| Compound | Symmetry | System | measured | Functional | Remark | Result |
|---|---|---|---|---|---|---|
| potassium tribromide (KBr3) | #2 | - | - | B1WC | - | mean atomic volume 38.7 A^3/atom |
| ZnPtLa | #187 | - | - | DFT-PBEsol | - | DOS within ~0.2 eV of EF 0.634 states/eV per atom; ⟨vF⟩ 4.724 10⁵ m/s; isotropic shear modulus μ (Hill approximation) 14.11 GPa; E_VRH 40.28 GPa; elastic tensor component C11 138.6 GPa; elastic tensor component C12 128.0 GPa |
| Al7Ru | #47 | - | - | HSE12s | - | DOS within ~0.2 eV of EF 0.344 states/eV per atom |
| Mo2W3C5 | Amm2 | - | - | DFT-r2SCAN | - | formation energy -0.23 eV/atom |
| Cu3Hg2 | #12 | - | - | DFT-r2SCAN | - | formation energy 0.18 eV/atom |
| Sc2MnS2Se2 | #1 | - | - | DFT-PBEsol | - | mean atomic volume 25.5 A^3/atom |
| K3Y2LuTe6 | C2/m | - | - | DFT-PBEsol | - | formation energy -1.37 eV/atom |
| GaAlNP | P3m1 | -0.75% uniaxial strain along [11-20] | - | DFT-r2SCAN | without LO-TO splitting | highest Γ-point phonon frequency 735 cm^-1 |
| TaNbF8 | Cmmm | - | - | optB86b-vdW | - | calculated electronic band gap 0.00 eV |
| Sc4IrAu | P4/mmm | - | - | DFT-HSE06 | - | mean atomic volume 20.6 A^3/atom |
| HfPb2O4 | #135 | - | - | DFT-PBEsol | - | calculated minimum direct energy gap 2.388 eV |
| AuPt5 | #123 | +2.4% isotropic strain within the (001) plane | - | DFT-HSE06 | without LO-TO splitting | highest Γ-point phonon frequency 197 cm^-1 |
| Ba2O8IBr3 | #5 | - | - | SevenNet-l3i5 (machine-learned potential) | doubtful: the cell is unstable against strain in DFT | isotropic shear modulus μ (Hill approximation) 8.86 GPa; E_VRH 22.49 GPa; νH 0.269; longitudinal acoustic velocity (polycrystalline average) 2.643 km s⁻¹; polycrystalline shear wave velocity 1.486 km s⁻¹; Debye temperature from elastic wave velocities 173.8 K |
| Ga3La2Ca | #123 | uniaxial strain ε = +1.2% along [001] | - | DFT-r2SCAN | without LO-TO splitting | highest Γ-point phonon frequency 179 cm^-1 |
| SnPtCa2 | #123 | - | - | PET-OMAD-S (machine-learned potential) | - | mean atomic volume 23.4 A^3/atom |
| In4B2As3Sb3 | #156 | in the unit cell of Ga4B2As3Sb3 | - | PET-OMat-S (machine-learned potential) | without LO-TO splitting | highest Γ-point phonon frequency 626 cm^-1 |
| WMnNiAl | F-43m | +4.5% shear strain between [001] and [110] | - | PET-OMat-S (machine-learned potential) | without LO-TO splitting | highest Γ-point phonon frequency 345 cm^-1 |
| TiPbSc2O6 | #146 | - | - | vdW-DF3-opt1 | - | frequency of the lowest Γ-point optical mode (negative values denote imaginary frequencies) 81.97 cm^-1 |
| tetragonal yttrium disilicide | - | +0.5% isotropic strain within the (001) plane | unstrained YSi2 (P6/mmm): volume = 17.71 Å³/atom (diffraction) | PET-OMat-S (machine-learned potential) | - | mean atomic volume 19.3 A^3/atom |
| CdInScSe3 | #63 | in the unit cell of ScInZnSe3 | - | DFT-HSE06 | - | calculated minimum direct energy gap 2.227 eV |
| AlInSi2S6 | Cm | - | - | r2SCAN+D3(BJ) | - | directionally averaged hole effective mass (harmonic mean) 1.050 m_0; highest Γ-point phonon frequency of the simulation cell 587.2 cm^-1 |
| bismuth niobate (BiNbO4) | #13 | in the unit cell of InNbO4 | - | DFT-HSE06 | - | frequency of the lowest Γ-point optical mode (negative values denote imaginary frequencies) 85.18 cm^-1 |
| AgLi2AsS4 | #121 | +4.5% biaxial strain in (100), no Poisson relaxation | - | DFT-PBEsol | - | frequency of the lowest Γ-point optical mode (negative values denote imaginary frequencies) 55.51 cm^-1; one-third of the trace of the high-frequency dielectric tensor 6.156; long-wavelength index of refraction (isotropic average) 2.481 |
| SrAgSCl | P4/nmm | - | - | DFT-PBEsol | - | elastic tensor component C13 36.35 GPa; elastic tensor component C33 66.91 GPa; elastic tensor component C44 18.10 GPa |
| HfSn2S5Se | Cm | - | - | PET-MAD-S 1.6+D3(BJ) (machine-learned potential) | without LO-TO splitting | highest Γ-point phonon frequency 340 cm^-1 |
| ordered GaP0.2As0.8 | #119 | - | - | r2SCAN+D3(BJ) | - | mean atomic volume 21.9 A^3/atom |
| Cd2CaCs2S4 | #12 | uniaxially strained by +2.4% along [100], zero transverse strain | - | DFT-r2SCAN | without LO-TO splitting | highest Γ-point phonon frequency 289 cm^-1 |
| Cs2Li3At5 | C2/m | - | - | DFT-r2SCAN | - | formation energy -1.57 eV/atom |
| Pd3NbMg2 | #123 | - | - | MACE-MPA-0 (machine-learned potential) | without LO-TO splitting | highest Γ-point phonon frequency 272 cm^-1 |
| AlNaRb2H6 | #225 | - | - | DFT (LDA) | - | effective mass of electrons 0.37 m_0 |
| ZnLiZrHf | #99 | - | - | PET-OMat-S (machine-learned potential) | without LO-TO splitting | highest Γ-point phonon frequency 413 cm^-1 |
| ZrWCoSi2 | I-4m2 | +1.5% biaxial strain in the (110) plane | - | DFT-PBEsol | - | net magnetization 0.25 μ_B/atom |